Within DFT-PBE, barium aluminum hafnium oxide (BaAl$_2$HfO$_6$) (No. 155) is found to have a unit-cell edge length a of 5.397 angstrom, a c-axis length of 13.30 angstrom, a calculated density of 6.915 g cm⁻³ and an avg. NN distance r$_{NN}$ of 2.015 angstrom.

hafnium zirconium oxide (HfZrO$_4$) (No. 115) was studied in PW91 (remark: doubtful), where its hole eff. mass (directional harmonic avg.) equals 1.269 m₀.

Within PBE+D3, barium mercury indium oxide (Ba$_2$HgIn$_2$O$_6$) (No. 166) is found to have an E$_{form}$ of -1.43 eV per atom.

Within DFT (LDA), AsAlNP (R3m) is found to have an E$_{form}$ of -0.09 eV per atom.

Within DFT-PBEsol, RuW7 (Im-3m) (-1.6% uniaxial strain along [111]) is found to have a volume per atom of 15.4 Å3/atom.

Within BKS (force field), beta-quartz SiO$_2$ (-2% biaxial strain in the (0001) plane) is found to have a volume per atom of 13.6 Å3/atom. In experiments on unstrained SiO2 (P6222), the volume is 13.23 Å³/atom (diffraction).

scandium indium aluminum nitride (Sc$_4$InAl$_3$N$_8$) (No. 12) (+1% uniaxial strain along [100]) was studied in DFT-HSE06, where its calculated minimum vertical band gap equals 2.658 eV.

intermetallic CoRuAl$_2$ (No. 123) (+1.5% uniaxial strain along [001]) was studied in DFT-PBEsol, where its average DOS within approximately ±0.2 eV of the Fermi level equals 0.548 states/eV per atom, its mean Fermi velocity ⟨v$_F$⟩ equals 3.970 10⁵ m/s, its elastic strain energy equals 2.178 meV per atom and its uniaxial stress (tension positive) equals 3.617 GPa.

Within DFT-PBEsol, lead cadmium tin sulfide (PbCdSn$_2$S$_4$) (No. 12) (-2.25% biaxial strain in the (100) plane) is found to have a calculated energy band gap of 0.15 eV.

Within DFT (LDA), GeSi2N4 (Cc) (+1% uniaxial strain along [010]) is found to have an electron effective mass m* of 0.57 m₀.

Within DFT-PBE, titanium bismuth iron oxide (TiBiFe2O6) (R3, no. 146) (uniaxially strained by -2.25% along [0001], zero transverse strain) (remark: not the ground state) is found to have a magnetic moment per atom of 0.90 μ_B/atom.

Within PBE+U, cesium sodium cobalt oxide (CsNaCoO$_2$) (No. 66) is found to have a volume per atom of 17.2 Å3/atom.